First-principles data

Compound, Space group, System, Functional, Volume [Å³/atom], measured
ordered Sn0.5Ge0.25Si0.25, "Pmm2, #25", -, PET-OMat-S (machine-learned potential), 29, -
CuGaHfO6Ti, "R3, #146", -, SevenNet-l3i5 (machine-learned potential), 11, -
ordered WSe1.75S0.25, "Cm, #8", -, GFN1-xTB (tight binding), 19, -
rhodium monotelluride, "Fm-3m, #225", -, PBE, 21, RhTe (P63/mmc): volume = 19.51 Å³/atom (diffraction)
PdPtSi2, "Pmc21, #26", under biaxial strain of +2.4% in the (010) plane, r2SCAN, 15, -
CdCu2GeO4, "I4mm, #107", -, r2SCAN, 12, -
GdSb2Y, "R-3m, #166", -, PET-OMat-S (machine-learned potential), 30, -
C4TaZr3, "Pm-3m, #221", -, r2SCAN, 13, -
Pd2Pt, "I4/mmm, #139", uniaxial strain ε = +2% along [100], SevenNet-0 (machine-learned potential), 16, -
AuCo2, "I4/mmm, #139", -, PBE, 13, -
Ge3Ti5, "P63/mcm, #193", uniaxial strain ε = +1.5% along [0001], SevenNet-0 (machine-learned potential), 16, unstrained Ge3Ti5 (P63/mcm): volume = 16.06 Å³/atom (diffraction)
AlGa2P4Y, "Cm, #8", at 1.5 GPa, PET-OMat-S (machine-learned potential), 23, -
Al3P2As, Imm2, -, GFN1-xTB (tight binding), 21, -
ordered Hf0.25Zr0.75Se2, "P-4m2, #115", at 0.5 GPa, LDA, 23, -
LuNbO4, P-4m2, -, PBEsol, 11, -
N3NbTi2, "Immm, #71", under biaxial strain of -2% in the (100) plane, PET-MAD-S 1.6 (machine-learned potential), 10, -
AgCl3K2, "P-3m1, #164", -, PET-MAD-S 1.6 (machine-learned potential), 27, -
Cu5Ta, "R-3c, #167", -, r2SCAN, 13, -
AlHf2NbO8, Cmm2, -, PBEsol, 11, -
rock-salt SnTe, Fm-3m, -, PBE, 33, volume = 31.55 Å³/atom (diffraction)
BiCdClS2, "Pnma, #62", under biaxial strain of -3% in the (100) plane, PET-OMat-S (machine-learned potential), 24, "unstrained BiCdClS2 (Pnma): volume = 23.76 Å³/atom (293 K, diffraction)"
Hf2N4TiV, "P4mm, #99", -, PBEsol, 10, -
TiMoCoAu, P4mm, +0.8% biaxial strain in the (001) plane, PBE, 15, -
ilmenite-type lithium metaniobate, "R-3, #148", -, vdW-DF-cx, 11, volume = 11.26 Å³/atom (diffraction)